Calculated properties

Zn2GaNO2 [Cmc21], Pb substituting for Ga, 1 in 6
functional: r²SCAN
computed largest spacing between adjacent energy levels near the Fermi level: 0.613 eV
computed gap between the highest occupied and lowest unoccupied levels: 0.000 eV

PtSnS3Se [C2/m, No. 12], S_Se× defect, supercell size: 48 atoms
functional: evGW0@r2SCAN
computed largest spacing between adjacent energy levels near the Fermi level: 1.681 eV
computed gap between the highest occupied and lowest unoccupied levels: 1.681 eV

Ge7S3Se2Te2 [Cm, No. 8]
functional: GW (G0W0 from PBEsol)
computed largest spacing between adjacent energy levels near the Fermi level: 0.244 eV
computed gap between the highest occupied and lowest unoccupied levels: 0.244 eV

LuLiC2O6 [R-3, No. 148], Ba_Lu defect, on 1 of 4 sublattice sites
functional: r²SCAN
computed largest spacing between adjacent energy levels near the Fermi level: 5.346 eV
computed gap between the highest occupied and lowest unoccupied levels: 0.000 eV

SnCaSr [P31m, No. 157]
functional: HSE06
computed largest spacing between adjacent energy levels near the Fermi level: 0.325 eV
computed gap between the highest occupied and lowest unoccupied levels: 0.325 eV

Nb2Gd2PO7 [P1, No. 1], near configuration
functional: HISS
computed largest spacing between adjacent energy levels near the Fermi level: 2.217 eV
computed gap between the highest occupied and lowest unoccupied levels: 2.217 eV
total spin magnetic moment of the cell: 28 Bohr magnetons
highest spin magnetic moment among all atomic sites: 6.947 Bohr magnetons

AsP, 2D form
functional: HSE06
computed largest spacing between adjacent energy levels near the Fermi level: 2.499 eV
computed gap between the highest occupied and lowest unoccupied levels: 2.499 eV

Cd4S3Se [Pmn21]
functional: HSEsol
computed largest spacing between adjacent energy levels near the Fermi level: 1.865 eV
computed gap between the highest occupied and lowest unoccupied levels: 1.865 eV

Ag2ZnSiO4 [Pc], As substituting for Zn, 1 in 4
functional: PBEsol
computed largest spacing between adjacent energy levels near the Fermi level: 0.720 eV
computed gap between the highest occupied and lowest unoccupied levels: 0.000 eV

CsNbCl6 [R-3m], Sn substituting for Nb, 1 in 4
functional: PBE0
computed largest spacing between adjacent energy levels near the Fermi level: 2.862 eV
computed gap between the highest occupied and lowest unoccupied levels: 0.993 eV
total spin magnetic moment of the cell: 1 Bohr magnetons
highest spin magnetic moment among all atomic sites: 0.115 Bohr magnetons

PbBa2B6O12 [R-3, No. 148], Sr_Ba defect, on 1 of 4 sublattice sites
functional: r2SCAN+rVV10
computed largest spacing between adjacent energy levels near the Fermi level: 4.472 eV
computed gap between the highest occupied and lowest unoccupied levels: 4.472 eV

CrPO5 [Cc, No. 9], v_O× defect (site 1 of 5), supercell size: 28 atoms
functional: GW (G0W0 from r2SCAN)
computed largest spacing between adjacent energy levels near the Fermi level: 1.990 eV
computed gap between the highest occupied and lowest unoccupied levels: 1.990 eV

alpha-quartz SiO2, Na_Si defect, x_Na = 5.56%
functional: LC-ωPBE
remark: doubtful: the cell's symmetry or starting geometry may have kept it from a lower structure
computed largest spacing between adjacent energy levels near the Fermi level: 5.577 eV
computed gap between the highest occupied and lowest unoccupied levels: 5.577 eV
total spin magnetic moment of the cell: 3 Bohr magnetons
highest spin magnetic moment among all atomic sites: 0.734 Bohr magnetons
observed: undoped SiO2 (quartz, P3121): band gap = 9.0 eV (approximate)

Cd5Mg2STe6 [Cm, No. 8], v_Cd× defect (site 5 of 5), supercell size: 28 atoms
functional: r2SCAN+D4
remark: doubtful: the moment doesn't fit the electron count, so bands are partly filled on this k-mesh
computed largest spacing between adjacent energy levels near the Fermi level: 1.168 eV
computed gap between the highest occupied and lowest unoccupied levels: 0.000 eV

MgCd2S3 [Cm], neutral Mg vacancy (site 2 of 2), 36-atom cell
functional: optPBE-vdW
remark: doubtful: the moment doesn't fit the electron count, so bands are partly filled on this k-mesh
computed largest spacing between adjacent energy levels near the Fermi level: 1.680 eV
computed gap between the highest occupied and lowest unoccupied levels: 0.000 eV

SnAlAgTe4 [I-4, No. 82], v_Te× defect, supercell size: 35 atoms
functional: r2SCAN50
computed largest spacing between adjacent energy levels near the Fermi level: 3.084 eV
computed gap between the highest occupied and lowest unoccupied levels: 3.084 eV

rhombohedral NbKO3 [R3m, No. 160], Ta_K defect, on 1 of 7 sublattice sites
functional: r2SCAN50
remark: doubtful: the moment doesn't fit the electron count, so bands are partly filled on this k-mesh
computed largest spacing between adjacent energy levels near the Fermi level: 1.983 eV
computed gap between the highest occupied and lowest unoccupied levels: 0.000 eV
total spin magnetic moment of the cell: 1.5 Bohr magnetons
highest spin magnetic moment among all atomic sites: 0.447 Bohr magnetons

AuRbCsP [P21/m, No. 11], H_i× defect, supercell size: 32 atoms
functional: HSE06
computed largest spacing between adjacent energy levels near the Fermi level: 1.179 eV
computed gap between the highest occupied and lowest unoccupied levels: 0.000 eV

Rb2KTlBr4 [P2/m], neutral Rb vacancy (site 2 of 2), 32-atom cell
functional: HSE06
computed largest spacing between adjacent energy levels near the Fermi level: 4.330 eV
total spin magnetic moment of the cell: 1 Bohr magnetons
highest spin magnetic moment among all atomic sites: 0.060 Bohr magnetons

Mg3InAlO6 [R3m]
functional: HSE12s
computed largest spacing between adjacent energy levels near the Fermi level: 4.595 eV
computed gap between the highest occupied and lowest unoccupied levels: 4.595 eV

ordered CuGaSe0.5Te1.5 [C2, No. 5], Hg_Ga defect, on 1 of 8 sublattice sites
functional: MS-B86bl
computed largest spacing between adjacent energy levels near the Fermi level: 0.295 eV
computed gap between the highest occupied and lowest unoccupied levels: 0.000 eV

VLuO4 [Cmcm, No. 63], Ta_V defect, on 1 of 6 sublattice sites
functional: HSE06
computed largest spacing between adjacent energy levels near the Fermi level: 4.955 eV
computed gap between the highest occupied and lowest unoccupied levels: 4.955 eV
observed: undoped VLuO4 (I41/amd): band gap = 3.76 eV (optical absorption)

Mo4Se7S [R3m], As substituting for Se (site 3 of 3), 1 in 14
functional: GFN1-xTB (tight binding)
remark: doubtful: it relaxed to a cell whose proportions differ from the given one's by over 8%
computed largest spacing between adjacent energy levels near the Fermi level: 0.450 eV
computed gap between the highest occupied and lowest unoccupied levels: 0.000 eV

ordered Cd0.25Zn0.75O [Pm, No. 6]
functional: HSE12s
computed largest spacing between adjacent energy levels near the Fermi level: 2.278 eV
computed gap between the highest occupied and lowest unoccupied levels: 2.278 eV
observed: Cd0.25Zn0.75O (alloy, P63mc): band gap = 2.46 eV (film, near-band-edge luminescence)

Ga8As7Sb [P3m1]
functional: B3LYP
computed largest spacing between adjacent energy levels near the Fermi level: 0.446 eV
computed gap between the highest occupied and lowest unoccupied levels: 0.446 eV

MgC2 [P42/mnm, No. 136], Au_Mg defect, x_Au = 12.5%
functional: LDA
remark: doubtful
computed largest spacing between adjacent energy levels near the Fermi level: 1.116 eV

NpNa5O6 [C2/m, No. 12]
functional: HSE06
computed largest spacing between adjacent energy levels near the Fermi level: 3.265 eV
computed gap between the highest occupied and lowest unoccupied levels: 3.265 eV

Nb2O5 [P-1, No. 2], Sn_Nb defect, on 1 of 8 sublattice sites
functional: r²SCAN
remark: doubtful
computed largest spacing between adjacent energy levels near the Fermi level: 1.981 eV
observed: undoped Nb2O5 (phase not stated): band gap = 3.48 eV

HfSn2SiO8 [Immm], neutral O vacancy (next to 1 Si), 24-atom cell
functional: optB86b-vdW
computed largest spacing between adjacent energy levels near the Fermi level: 2.189 eV
computed gap between the highest occupied and lowest unoccupied levels: 2.189 eV

anti-ReO3 Cu3N
functional: r2SCAN0
computed largest spacing between adjacent energy levels near the Fermi level: 1.728 eV
computed gap between the highest occupied and lowest unoccupied levels: 1.728 eV
observed: optical gap = 1.92 eV (anti-ReO3, UV-vis absorption)

Sn3Pb3SSe5 [P3m1, No. 156], Sn_Se× defect (site 2 of 5), supercell size: 36 atoms
functional: LC-ωPBE+SOC
computed largest spacing between adjacent energy levels near the Fermi level: 1.507 eV
computed gap between the highest occupied and lowest unoccupied levels: 1.507 eV

diamond-cubic Ge
functional: HSE06
computed largest spacing between adjacent energy levels near the Fermi level: 0.763 eV
computed gap between the highest occupied and lowest unoccupied levels: 0.763 eV